Calculations on IrLa$_{5}$Pb$_{2}$ in Pbam with r²SCAN+rVV10 yield a density of 8.38 g/cm3, an E$_{hull}$ (compound itself excluded from the hull) of -31 meV/atom, an E$_{coh}$ of 5.14 eV per atom and an electronic density of states at the Fermi level N(E$_{F}$) of 0.91 per eV per atom.

Calculations on CaF$_{6}$GaLi in P$\bar{3}$1c with a hybrid's calculation of manganese's light (HSE06 ΔSCF on r²SCAN+U's structure, scaled to measurement) yield a luminescence energy of divalent manganese of 2.432 eV.

With r²SCAN+U, we obtain for La$_{3}$O$_{10}$U$_{2}$ in Cm a formation energy of -3.7 eV per atom.

With DD-r²SCANH with spin-orbit coupling, we obtain for Ag2CuTaTe4 in P-42m, No. 111 a computed E$_{g}$ of 2.0 eV.